HfAlCN in P3m1, No. 156 by PET-OMAD-S (machine-learned potential) (remark: doubtful: the cell is unstable against strain in DFT) → elastic constant C11 438.6 GPa, elastic constant C12 103.4 GPa, elastic constant C13 20.69 GPa, elastic constant C33 570.9 GPa, elastic constant C44 -289.0 GPa
KLi3I4 in Pm-3m by DFT-PBEsol → hole mass (harmonic mean over directions) 0.716 m_e, shear modulus (Hill average) 10.19 GPa, Young's modulus (Hill average) 25.77 GPa, highest zone-centre vibration of the computed cell 197.6 cm⁻¹, Poisson's ratio (Hill average) 0.265, longitudinal speed of sound in a polycrystal 2.909 km/s
Au3Cu in Pm-3m, No. 221 by DFT-r2SCAN → electron-phonon coupling constant λ 0.231, electrons' mean free path at 300 K 23.44 nm
simple cubic elemental bismuth by DFT-PBE → volume 35.1 Å³/atom; vs experiment: Bi (R-3m): volume = 35.39 Å³/atom (diffraction)
B1 caesium bromide by DFT-PBEsol → density 3.784 g/cm³, mean distance to the nearest neighbour 3.601 Å, lattice constant a 7.202 Å, mean distance from the Br site to its 6 nearest neighbours 3.601 Å; vs experiment: a = 7.23 Å (β, rock-salt); CsBr (cubic, Pm-3m): density = 4.44 g/cm³
hcp Ag in P63/mmc by DFT-r2SCAN → density of states within about 0.2 eV of the Fermi level 0.276 states/eV per atom, mean Fermi velocity 13.79 10⁵ m/s, Drude plasma energy (mean over directions) 9.231 eV, Drude plasma energy (in the basal plane) 9.229 eV, Drude plasma energy (along c) 9.233 eV, resistivity times mean free path, ρλ (mean over directions) 8.427 10⁻¹⁶ Ω m²; vs experiment: Ag (Fm-3m): plasma energy = 9.1 eV (Drude, interband term separate), plasma energy = 9.02 eV (Drude fit to optical data), plasma energy = 9.01 eV
elemental silicon (Si) by SCC-DFTB (tight binding) → volume 20.3 Å³/atom; vs experiment: volume = 20.02 Å³/atom (298 K, diffraction)
L21 YPd2Sn by DFT-PBEsol → lattice constant a 6.693 Å, density 9.314 g/cm³, mean distance to the nearest neighbour 2.898 Å; vs experiment: a = 6.716 Å (polycrystal, powder X-ray diffraction)
magnesium monoxide (MgO), under +1.5% shear between [001] and [110] by DFT-PBEsol → mean distance to the nearest neighbour 2.108 Å, shortest distance from O to its first shell of neighbours 2.108 Å, longest distance from O to its first shell of neighbours 2.108 Å
rock-salt LaTe in Fm-3m by PET-OMAD-S (machine-learned potential) → bulk modulus 78 GPa; vs experiment: bulk modulus = 60.6 GPa
LiMgPtSn in F-43m by DFT-PBEsol → bulk modulus 98 GPa
alpha-GeTe in R3m, +2% biaxial strain in the (0001) plane by DFT-r2SCAN → volume 28.5 Å³/atom; vs experiment: unstrained GeTe (Fm-3m): volume = 26.81 Å³/atom (diffraction)